With PBEsol, we obtain for trigonal As2Li3Y in P-3m1, trigonal (remark: without LO-TO splitting) a maximum zone-center phonon frequency (no LO-TO splitting) of 455 cm-1.
Calculations on monoclinic BrCl3KNa2Tl in Pm, monoclinic (-1.5% biaxial strain in the (001) plane) with SevenNet-0 (machine-learned potential) (remark: without LO-TO splitting) yield a maximum zone-center phonon frequency (no LO-TO splitting) of 158 cm-1.
With PBEsol, we obtain for rhombohedral Be2Mg2Se3Te in R3m, rhombohedral (-1% uniaxial strain along [1-100]) (remark: without LO-TO splitting) a maximum zone-center phonon frequency (no LO-TO splitting) of 545 cm-1.
With r2SCAN, we obtain for hexagonal B2Co3Y in P6/mmm, hexagonal (at 5 GPa) (remark: without LO-TO splitting) a maximum zone-center phonon frequency (no LO-TO splitting) of 627 cm-1.
With MACE-MPA-0 (machine-learned potential), we obtain for monoclinic KNbO6Y2 in C2/m, monoclinic (remark: without LO-TO splitting) a maximum zone-center phonon frequency (no LO-TO splitting) of 752 cm-1.
Calculations on tetragonal AgLaTe in P4/nmm, tetragonal with PET-MAD-S 1.6 (machine-learned potential) (remark: without LO-TO splitting) yield a maximum zone-center phonon frequency (no LO-TO splitting) of 134 cm-1.
Calculations on rhombohedral Mn3Mo2Si in R-3m, rhombohedral (on the lattice of Nb2Mn3Si) with PBEsol (remark: without LO-TO splitting) yield a maximum zone-center phonon frequency (no LO-TO splitting) of 494 cm-1.
With HSE06, we obtain for Bi2O2Se in I4/mmm (+4.5% shear strain between [001] and [110]) (remark: without LO-TO splitting) a maximum zone-center phonon frequency (no LO-TO splitting) of 442 cm-1.
Calculations on Mg3Nb2O8 in C2/m (-1.5% uniaxial strain along [001]) with r2SCAN (remark: without LO-TO splitting) yield a maximum zone-center phonon frequency (no LO-TO splitting) of 856 cm-1.
With PET-MAD-S 1.6 (machine-learned potential), we obtain for tetragonal Rh2TiZn in P4/mmm, tetragonal (remark: without LO-TO splitting) a maximum zone-center phonon frequency (no LO-TO splitting) of 280 cm-1.
Calculations on orthorhombic Mo5Ti in Cmmm, orthorhombic with r2SCAN (remark: without LO-TO splitting) yield a maximum zone-center phonon frequency (no LO-TO splitting) of 287 cm-1.
Calculations on hexagonal FrLaO2 in P63/mmc, hexagonal with HSE06 (remark: without LO-TO splitting) yield a maximum zone-center phonon frequency (no LO-TO splitting) of 433 cm-1.
With HSE06, we obtain for beta-cuprous mercuric iodide in I-42m, tetragonal (-1.5% uniaxial strain along [001]) (remark: without LO-TO splitting) a maximum zone-center phonon frequency (no LO-TO splitting) of 127 cm-1.
With HSE06, we obtain for rhombohedral BiI6InRb2 in R3, rhombohedral (remark: without LO-TO splitting) a maximum zone-center phonon frequency (no LO-TO splitting) of 109 cm-1.
Calculations on orthorhombic F2OTe in Pca21, orthorhombic with PET-OMAD-S+D3(BJ) (machine-learned potential) (remark: without LO-TO splitting) yield a maximum zone-center phonon frequency (no LO-TO splitting) of 677 cm-1.
Calculations on A15 AuTa3 with EAM (force field) (remark: without LO-TO splitting) yield a maximum zone-center phonon frequency (no LO-TO splitting) of 196 cm-1.
With r2SCAN, we obtain for tetragonal AsLa2NbO8 in I-4m2, tetragonal (remark: without LO-TO splitting) a maximum zone-center phonon frequency (no LO-TO splitting) of 883 cm-1.
With MACE-MPA-0 (machine-learned potential), we obtain for LaAgSb in P63/mmc (remark: without LO-TO splitting) a maximum zone-center phonon frequency (no LO-TO splitting) of 159 cm-1.
With PBEsol, we obtain for orthorhombic Ca3MgO4 in Cmmm, orthorhombic (+0.8% uniaxial strain along [001]) (remark: without LO-TO splitting) a maximum zone-center phonon frequency (no LO-TO splitting) of 519 cm-1.
With PBEsol, we obtain for orthorhombic Ca2CoIn4Ni in Amm2, orthorhombic (remark: without LO-TO splitting) a maximum zone-center phonon frequency (no LO-TO splitting) of 195 cm-1.
Calculations on tetragonal Mg2NbPd3 in P4/mmm, tetragonal (+2% biaxial strain in the (100) plane, other dimensions held) with HSE06 (remark: without LO-TO splitting) yield a maximum zone-center phonon frequency (no LO-TO splitting) of 266 cm-1.
With AM05, we obtain for BN in F-43m (remark: without LO-TO splitting) a maximum zone-center phonon frequency (no LO-TO splitting) of 1052 cm-1. As measured, it has a highest zone-centre phonon of 1054 cm⁻¹.
Calculations on orthorhombic AsNbSb2Ta2 in Amm2, orthorhombic with HSE12s (remark: without LO-TO splitting) yield a maximum zone-center phonon frequency (no LO-TO splitting) of 252 cm-1.
With HSE03, we obtain for trigonal In3Pd2 in P-3m1, trigonal (remark: without LO-TO splitting) a maximum zone-center phonon frequency (no LO-TO splitting) of 175 cm-1.